Task: estimate the r2SCAN fit to orders, Monte Carlo result for TlFeO2 (R32, No. 155) (transition: Néel).
Answer: Néel temperature by the fit to orders 1073 K

Task: estimate the r2SCAN+U fit to orders, Monte Carlo result for CsCoO2 (I-42d).
Answer: Néel temperature by the fit to orders 711 K
In the lab, CsCoO2 (Cmce) shows a Néel temperature of 423.7 K (by muon-spin relaxation).

Task: estimate the r2SCAN+rVV10 fit to orders, Monte Carlo result for KNiBr3 (I4/mcm, No. 140).
Answer: Néel temperature by the fit to orders 538 K

Task: estimate the r2SCAN+U+rVV10 fit to orders, Monte Carlo result for K2NiMnCl6 (P4/mmm, No. 123).
Answer: Néel temperature by the fit to orders 255 K

Q: What does r2SCAN+U+rVV10 fit to orders, Monte Carlo give for VF4 (Cmme, No. 67)?
A: The Néel temperature by the fit to orders is 36 K.

Q: What does r2SCAN fit to orders, Monte Carlo give for Ba3Ir2O9 (R-3m, No. 166) (transition: Néel)?
A: The Néel temperature by the fit to orders is 202 K.

Q: What does r2SCAN+U fit to orders, Monte Carlo give for orthorhombic LaFeO3 (Pnma, No. 62) (transition: Néel)?
A: The Néel temperature by the fit to orders is 614 K.
In the lab, it shows a Néel temperature of 460 °C (perovskite, magnetization vs temperature).

Q: What does r2SCAN fit to orders, Monte Carlo give for Ba3Tc2O7 (I4/mmm, No. 139) (transition: Néel)?
A: The Néel temperature by the fit to orders is 687 K.

Q: What does r2SCAN+U fit to orders, Monte Carlo give for TlCoCl3 (R-3c, No. 167) (transition: Néel)?
A: The Néel temperature by the fit to orders is 191 K.
In experiments on TlCoCl3 (Pbca), the Néel temperature is 29.5 K (from magnetisation measurements).

Task: estimate the r2SCAN+U fit to orders, Monte Carlo result for La2ZnNiO5 (Ima2, No. 46) (transition: Néel).
Answer: Néel temperature by the fit to orders 220 K

Task: estimate the r2SCAN+U fit to orders, Monte Carlo result for MnFeF5 (C2, No. 5).
Answer: Néel temperature by the fit to orders 243 K

Q: What does r2SCAN+rVV10 fit to orders, Monte Carlo give for Cs2ZnCo2Te4 (P42/nnm, No. 134) (transition: Néel)?
A: The Néel temperature by the fit to orders is 198 K.